[rev-vdW-DF2] orthorhombic SiSe2, +0.5% (100) biaxial strain: V/N = 28 A^3/atom; vs measured: unstrained SiSe2 (Ibam): volume = 28.25 Å³/atom (diffraction)
[PBEsol] NaCl-type ZrS: V/N = 17 A^3/atom; vs measured: ZrS (P4/nmm): volume = 19.88 Å³/atom (diffraction)
[PBEsol] tetragonal K2ZrMoS6 [P4/mmm, #123], under 6 GPa pressure: V/N = 21 A^3/atom
[r2SCAN] monoclinic HfTi6N7 [C2/m, #12], -2.4% strain applied along the [001] axis: V/N = 10 A^3/atom
[PET-OMat-S (machine-learned potential)] orthorhombic ordered Sc0.6In0.4N [Immm, #71]: V/N = 12 A^3/atom
[PBE] bcc Nb: V/N = 18 A^3/atom; vs measured: volume = 18.07 Å³/atom (diffraction)
[GFN1-xTB (tight binding)] rhombohedral ordered Ge0.25Si0.75 [R3m, #160], -1.2% (0001) biaxial strain: V/N = 22 A^3/atom
[CHGNet 0.3.0 (machine-learned potential)] orthorhombic TiVO4 [Pmmm, #47], -1.5% (001) biaxial strain: V/N = 10 A^3/atom
[AM05] LuCdGe [P63mc] (remark: doubtful): V/N = 21 A^3/atom
[PBE+D3(BJ)] trigonal In3GaTe2Se2 [P3m1, #156], +1.6% (0001) biaxial strain: V/N = 31 A^3/atom
[r2SCAN] W2C [P-31m], +2.4% biaxial strain in the (10-10) plane: V/N = 13 A^3/atom
[r2SCAN] rhombohedral Na2H3 [R-3c, #167]: V/N = 14 A^3/atom